DFT results

* LaAu3InAl (space group P2/m, No. 10): r2SCAN density of states within about 0.2 eV of the Fermi level 0.426 states/eV per atom
* TaW2MoP4 (space group Pmm2, No. 25), +1% uniaxial strain along [100]: LDA density of states within about 0.2 eV of the Fermi level 0.404 states/eV per atom
* CaRuO2Se (space group P4/mmm, No. 123): PW91 density of states within about 0.2 eV of the Fermi level 0.560 states/eV per atom
* rutile vanadium dioxide: PBEsol density of states within about 0.2 eV of the Fermi level 0.481 states/eV per atom, spin polarisation near the Fermi level 91.54 %, largest spin moment on one atom 1.004 μB
* Ti4NbN5 (space group I4/mmm, No. 139): LDA (remark: doubtful) density of states within about 0.2 eV of the Fermi level 0.416 states/eV per atom
* PbSnNb2O6 (space group P4/mmm, No. 123): LAK density of states within about 0.2 eV of the Fermi level 0.409 states/eV per atom
* CaCu5 (space group P6/mmm, No. 191): PBEsol density of states within about 0.2 eV of the Fermi level 0.436 states/eV per atom
* FePtNi6 (space group P4/mmm, No. 123), +2.25% shear strain between [100] and [001]: LDA density of states within about 0.2 eV of the Fermi level 1.344 states/eV per atom, spin polarisation near the Fermi level -53.26 %, largest spin moment on one atom 2.701 μB
* Pt2Ir2GeSi3 (space group Pm, No. 6), on the lattice of Pt2Ni2GeSi3: revPBE density of states within about 0.2 eV of the Fermi level 0.154 states/eV per atom
* TaMoS4 (space group P-6m2, No. 187), +1% biaxial strain in the (0001) plane: PBE+D3(BJ) density of states within about 0.2 eV of the Fermi level 0.392 states/eV per atom, energy relative to the unstrained cell 2.954 meV/atom, mean in-plane stress, positive in tension 2.627 GPa
* Ag2InSn (space group P3m1, No. 156), -2% biaxial strain in the (0001) plane: r2SCAN (remark: doubtful) density of states within about 0.2 eV of the Fermi level 0.290 states/eV per atom
* tantalum (Ta) (space group Im-3m, No. 229), +2.4% uniaxial strain along [110]: BLYP density of states within about 0.2 eV of the Fermi level 1.462 states/eV per atom, mean Fermi velocity 5.582 10⁵ m/s, energy relative to the unstrained cell 4.979 meV/atom, uniaxial stress, positive in tension 3.327 GPa
* delta-Ni2Al3 (space group P-3m1): PBEsol density of states within about 0.2 eV of the Fermi level 0.266 states/eV per atom
* β-cobalt: PBEsol density of states within about 0.2 eV of the Fermi level 1.144 states/eV per atom, mean Fermi velocity 3.740 10⁵ m/s, spin polarisation near the Fermi level -73.56 %, shear modulus (Hill average) 115.6 GPa, Young's modulus (Hill average) 298.9 GPa, elastic constant C11 332.0 GPa; vs experimental value: Young's modulus 199.7 GPa (β (fcc), 298 K), C11 225 GPa (298 K); Co (P63/mmc): shear modulus 76.5 GPa
* theta-tantalum nitride, -4.5% biaxial strain in the (0001) plane, other dimensions held: PBE density of states within about 0.2 eV of the Fermi level 0.029 states/eV per atom, energy relative to the unstrained cell 129.6 meV/atom, mean in-plane stress, positive in tension -47.37 GPa
* CuSn4 (space group Ccce, No. 68), +2% biaxial strain in the (001) plane, other dimensions held: LDA (remark: doubtful) density of states within about 0.2 eV of the Fermi level 0.415 states/eV per atom
* SnSi2 (space group Imma, No. 74): PBEsol (remark: doubtful) density of states within about 0.2 eV of the Fermi level 0.117 states/eV per atom
* TiSn2 (space group I4/mcm, No. 140), on the lattice of MnSn2: r2SCAN density of states within about 0.2 eV of the Fermi level 0.593 states/eV per atom
* CaF2-type nickel disilicide, at 16 GPa: PBE density of states within about 0.2 eV of the Fermi level 0.287 states/eV per atom, mean Fermi velocity 6.224 10⁵ m/s, Drude plasma energy (mean over directions) 5.368 eV, resistivity times mean free path, ρλ (mean over directions) 13.22 10⁻¹⁶ Ω m²; vs experimental value: NiSi2 (Fm-3m) at ambient pressure: plasma energy 4.6 eV
* Fe2Ni (space group P-3m1, No. 164): vdW-DF-C09 density of states within about 0.2 eV of the Fermi level 1.020 states/eV per atom, mean Fermi velocity 2.884 10⁵ m/s, spin polarisation near the Fermi level -62.01 %, largest spin moment on one atom 2.553 μB
* HfPt3Si4 (space group Pm): PBE density of states within about 0.2 eV of the Fermi level 0.491 states/eV per atom
* RuIr5 (space group C2/m, No. 12): WC density of states within about 0.2 eV of the Fermi level 0.865 states/eV per atom
* Zr3CN2 (space group P-3m1), +1.5% biaxial strain in the (11-20) plane: rev-vdW-DF2 density of states within about 0.2 eV of the Fermi level 0.317 states/eV per atom
* Pt3PdGe4 (space group Pm), +2% uniaxial strain along [010], other dimensions held: PBE density of states within about 0.2 eV of the Fermi level 0.287 states/eV per atom, energy relative to the unstrained cell 3.655 meV/atom, uniaxial stress, positive in tension 3.549 GPa
* ordered Hf0.75Zr0.25 (space group Pmm2, No. 25): PBE+SOC density of states within about 0.2 eV of the Fermi level 0.822 states/eV per atom, mean Fermi velocity 3.208 10⁵ m/s
* CoPd (space group C2/m, No. 12), +1% biaxial strain in the (100) plane: r2SCAN density of states within about 0.2 eV of the Fermi level 0.870 states/eV per atom, mean Fermi velocity 3.363 10⁵ m/s, spin polarisation near the Fermi level -72.03 %, largest spin moment on one atom 2.200 μB, energy relative to the unstrained cell 2.651 meV/atom, mean in-plane stress, positive in tension 3.078 GPa; vs experimental value: unstrained Co0.5Pd0.5 (alloy, Fm-3m): ordered moment 1.97 μB (for Co, magnetic diffuse neutron scattering)
* titanium nitride (TiN), +2% biaxial strain in the (001) plane: LDA density of states within about 0.2 eV of the Fermi level 0.416 states/eV per atom, mean Fermi velocity 7.097 10⁵ m/s, energy relative to the unstrained cell 16.22 meV/atom, mean in-plane stress, positive in tension 13.89 GPa
* TaNb3C2N2 (space group R-3m, No. 166), -0.8% biaxial strain in the (0001) plane: PBE density of states within about 0.2 eV of the Fermi level 0.417 states/eV per atom, energy relative to the unstrained cell 2.408 meV/atom, mean in-plane stress, positive in tension -4.298 GPa
* TaNbO4 (space group Cmmm): PBEsol density of states within about 0.2 eV of the Fermi level 0.469 states/eV per atom
* AgCu2Al3 (space group P2/m): r2SCAN density of states within about 0.2 eV of the Fermi level 0.292 states/eV per atom
* CuCoNi2 (space group P-6m2, No. 187): PBEsol density of states within about 0.2 eV of the Fermi level 1.159 states/eV per atom, mean Fermi velocity 2.844 10⁵ m/s, spin polarisation near the Fermi level -70.18 %, largest spin moment on one atom 1.687 μB, Drude plasma energy (mean over directions) 6.267 eV, Drude plasma energy (in the basal plane) 6.385 eV
* ZrMoP2 (space group Imm2, No. 44): optB88-vdW density of states within about 0.2 eV of the Fermi level 0.312 states/eV per atom, mean Fermi velocity 2.486 10⁵ m/s